First-principles data

Formula	Symmetry	Case	lab value	Theory	Result
HBr phase III	-	-	a = 6.12, b = 5.44, c = 5.614 Å (diffraction, on the paper's own axes); HBr (cubic, Fm-3m): density 2.78 g/cm³ (100 K)	HSE06+D3	length of lattice vector a 6.598 Å; b-axis length 5.411 Å; unit-cell parameter c 5.611 Å; ρ$_{calc}$ 2.683 g/cm³; mean nearest-neighbor separation 1.438 Å; minimum distance from H to its nearest neighbors 1.438 Å
Ga$_{2}$Al$_{2}$N$_{3}$P	#35	-	-	DFT-r2SCAN	length of lattice vector a 6.611 Å; b-axis length 6.704 Å; unit-cell parameter c 4.683 Å; ρ$_{calc}$ 4.263 g/cm³; mean nearest-neighbor separation 1.994 Å
Sr$_{2}$Sb$_{2}$O$_{2}$S$_{3}$	#12	-2.4% biaxial strain in the (001) plane	-	DFT-r2SCAN	length of lattice vector a 12.69 Å; b-axis length 3.811 Å; unit-cell parameter c 9.458 Å; ρ$_{calc}$ 4.747 g/cm³; mean nearest-neighbor separation 2.309 Å; minimum distance from S to its nearest neighbors 2.678 Å
AgCNS	#58	+0.75% biaxial strain in the (001) plane	AgCNS (Pnnm): a = 7.043, b = 11.219, c = 4.083 Å (diffraction, on the paper's own axes); unstrained AgCNS (C2/c): density 4 g/cm³	DFT-HSE06	length of lattice vector a 7.255 Å; b-axis length 11.57 Å; unit-cell parameter c 4.251 Å; ρ$_{calc}$ 3.088 g/cm³; mean nearest-neighbor separation 1.546 Å; minimum distance from C to its nearest neighbors 1.158 Å
TiNbS	#129	-	-	r2SCAN+D3(BJ)	length of lattice vector a 3.311 Å; unit-cell parameter c 8.954 Å; ρ$_{calc}$ 5.847 g/cm³; mean nearest-neighbor separation 2.509 Å; average distance between S and its 5 nearest neighbours 2.495 Å
Bi$_{2}$SO$_{6}$	#15	-	-	DFT-r2SCAN	length of lattice vector a 14.23 Å; b-axis length 4.230 Å; unit-cell parameter c 8.191 Å; ρ$_{calc}$ 7.681 g/cm³; mean nearest-neighbor separation 1.817 Å; interaxial angle β in the conventional cell 106.7 °
CuNiGe$_{3}$O$_{8}$	#8	-2.25% biaxial strain in the (100) plane	-	DFT-HSE06	length of lattice vector a 9.904 Å; b-axis length 5.530 Å; unit-cell parameter c 4.806 Å; ρ$_{calc}$ 6.003 g/cm³; mean nearest-neighbor separation 1.866 Å; minimum distance from O to its nearest neighbors 1.805 Å
Ag$_{2}$InSnSb$_{2}$	#160	-2.25% uniaxial strain along [0001]	-	DFT-r2SCAN	length of lattice vector a 5.010 Å; unit-cell parameter c 21.17 Å; ρ$_{calc}$ 7.498 g/cm³; mean nearest-neighbor separation 2.823 Å; minimum distance from Ag to its nearest neighbors 2.810 Å; longest Ag bond length in the first coordination shell 3.008 Å